DFT results

[LDA] Ba4HfZr3O12 (Im-3m), biaxial ε∥ = -1%, (001) plane (remark: doubtful): mh* (harmonic average over directions) = 1.138 m_e
[HSEsol] GaSb3As4 (R3m): calculated minimum direct band gap = 0.824 eV
[PBE] Sn2CdSeTe2 (P3m1), on the lattice of Sn2GeSeTe2 (remark: doubtful): average DOS within approximately ±0.2 eV of the Fermi level = 0.077 states/eV per atom
[PBE] FePdB2 (Amm2), biaxial ε∥ = -1.2%, (001) plane: average DOS within approximately ±0.2 eV of the Fermi level = 0.388 states/eV per atom, mean carrier speed at the Fermi energy = 3.764 10⁵ m/s, spin polarization around the Fermi energy = -13.19 %, max. atomic spin moment ms = 1.531 μ_B, energy difference ΔE with respect to the unstrained lattice = 2.205 meV/atom, average in-plane stress (tensile positive) = -3.007 GPa
[PET-MAD-S 1.6 (machine-learned potential)] Ta4Nb3C7 (R-3m), biaxial ε∥ = -3%, (0001) plane: volume = 10.8 Å³ per atom
[PBEsol] NaInB2C2 (P-3m1), P = 6 GPa: dilatation ΔV/V = -4.750 %
[PET-OMAD-S (machine-learned potential)] Zr3Ge3N8 (R3): elastic modulus C11 = 224.0 GPa, elastic modulus C12 = 68.57 GPa, elastic modulus C13 = 51.88 GPa, elastic modulus C33 = 11.54 GPa, elastic modulus C44 = 47.66 GPa
[GFN1-xTB (tight binding)] NbSe2, two-dimensional crystal, uniaxial strain of +1% in the sheet plane, transverse to the shortest primitive vector: average DOS within approximately ±0.2 eV of the Fermi level = 1.163 states/eV per atom, energy difference ΔE with respect to the unstrained lattice = -20.15 meV/atom, in-plane uniaxial stress (+ tensile, − compressive) = -1.321 N/m
[MACE-MPA-0 (machine-learned potential)] ordered W0.5Mo0.5O3 (P4mm), ε_biax = +2% in the (001) plane, all other strains zero: energy difference ΔE with respect to the unstrained lattice = 15.66 meV/atom, average in-plane stress (tensile positive) = 8.384 GPa
[PBE+D3(BJ)] TaWMo2Se8 (Pmm2), ε_biax = +3% in the (010) plane, all other strains zero: ⟨dNN⟩ = 2.562 angstrom, shortest Ta nearest-neighbour distance = 2.586 angstrom, maximum first-shell bond length around tantalum = 2.593 angstrom
[PET-OMat-S (machine-learned potential)] beta′-AgZn (Pm-3m), -1% uniaxial strain along [111]: volume = 16.1 Å³ per atom; vs measured: unstrained AgZn (Pm-3m): volume = 15.72 Å³/atom (diffraction)
[revPBE+D3(BJ)] In3P2Sb (P3m1) (remark: doubtful): isotropic shear modulus μ (Hill approximation) = 21.99 GPa, modulus of elasticity (Hill average) = 58.34 GPa, elastic modulus C11 = 88.00 GPa, elastic modulus C12 = 45.81 GPa, elastic modulus C13 = 33.01 GPa, elastic modulus C33 = 103.9 GPa
[PBE] GaAlO3 (R32), +2.4% uniaxial strain parallel to [0001]: energy difference ΔE with respect to the unstrained lattice = 5.375 meV/atom, uniaxial stress (tension positive) = 7.921 GPa
[PBE+D3(BJ)] InSb3Se2Te4 (Cm): mean distance d_avg of the 6 nearest atoms from the In site = 2.989 angstrom
[PBEsol] Hf2ZrGeO8 (P2/m), ε_biax = -1.5% in the (001) plane, all other strains zero: CBM effective mass = 0.55 m_e
[EAM (force field)] ordered W0.625Mo0.375 (R32) (remark: without LO-TO splitting): maximum zone-center phonon frequency (no LO-TO splitting) = 316 cm-1
[rVV10] CuIn2O4 (Fd-3m): total magnetic moment per atom = 0.14 μ_B/atom
[revPBE+D3(BJ)] RbAu (Pm-3m), biaxial ε∥ = +0.75%, (001) plane: calculated minimum direct band gap = 1.886 eV
[PBEsol] TaW (Cmmm) (remark: doubtful: it includes the strain energy of another functional's geometry): formation enthalpy = -0.05 eV/atom
[LDA (VWN)] LaLuO3 (P3m1) (remark: doubtful): mh* (harmonic average over directions) = 1.147 m_e
[SevenNet-l3i5 (machine-learned potential)] ε-ZrH2 (I4/mmm): bulk modulus B = 140 GPa; vs measured: bulk modulus = 125 GPa
[PET-OMat-S (machine-learned potential)] Al2Ga3P5 (I-4m2): formation enthalpy = -0.50 eV/atom
[MACE-MPA-0 (machine-learned potential)] InAl2As3 (P3m1), at the lattice parameters of InAl2Sb3: isotropic shear modulus μ (Hill approximation) = 20.79 GPa, modulus of elasticity (Hill average) = 44.12 GPa, elastic modulus C11 = 45.72 GPa, elastic modulus C12 = 3.64 GPa, elastic modulus C13 = 1.01 GPa, elastic modulus C33 = 47.99 GPa
[PBE] wurtzite BeTe (remark: doubtful): isotropic shear modulus μ (Hill approximation) = 39.25 GPa, modulus of elasticity (Hill average) = 106.1 GPa, elastic modulus C11 = 172.9 GPa, elastic modulus C12 = 99.05 GPa, elastic modulus C13 = 79.66 GPa, elastic modulus C33 = 210.2 GPa
[PBE] GeSiO4 (C2221), +2.4% shear strain between [010] and [100]: ⟨dNN⟩ = 1.666 angstrom
[TASK] ordered Cd0.25Zn0.75O (Cm): mh* (harmonic average over directions) = 0.679 m_e
[rigid-ion Morse (force field)] Ba2SrTi3O9 (Cmmm), -1.2% uniaxial strain along [010]: volume = 12.5 Å³ per atom
[PBEsol+D3(BJ)] Zn2HgS2Se (Cm): formation enthalpy = -0.63 eV/atom
[LDA] PdNi (Pmmn), spin-unpolarized: volume = 12.2 Å³ per atom
[PBEsol] ZnGaAlO4 (R3m), +1.12% shear strain between [11-20] and [1-100]: energy difference ΔE with respect to the unstrained lattice = 0.197 meV/atom, τ_shear = 0.548 GPa
[PET-OMat-S (machine-learned potential)] Yb2RbTlS2Se2 (R3m), biaxial ε∥ = -2.4%, (0001) plane: volume = 26.9 Å³ per atom
[LDA] CoNbSe4 (P-6m2) (remark: doubtful: it includes the strain energy of another functional's geometry): formation enthalpy = -0.53 eV/atom